First-principles data

| formula | symmetry | case | functional | remark | result | expt. |
|---|---|---|---|---|---|---|
| WSnO4 | I41md | V_W^{0}, supercell of 24 atoms | DFT (r2SCAN) | - | mean outward displacement of first-shell atoms from the defect site 0.256 Å; largest atomic shift in the host crystal 0.453 Å | - |
| Si4Ge3Sn | P3m1 | V_Si^{0} (next to 4 Ge), supercell of 32 atoms | GFN1-xTB (tight binding) | - | density of electronic states g(E) within roughly 0.4 eV on either side of the Fermi level 0.268 states/eV per atom | - |
| quartz (SiO2) | P3221 | (0001) slab, 7.3 Å thick | DFT-PBE | - | computed VBM–CBM gap 3.6 eV | bulk SiO2 (quartz, P3121): band gap 9.0 eV (approximate) |
| Si2N2O | Cmc21 | - | LAK | doubtful: it includes the strain energy of another functional's geometry | formation energy from the elements -1.9 eV atom⁻¹ | formation enthalpy -888 kJ/mol (powder, 298.15 K, Knudsen-cell mass spectrometry) |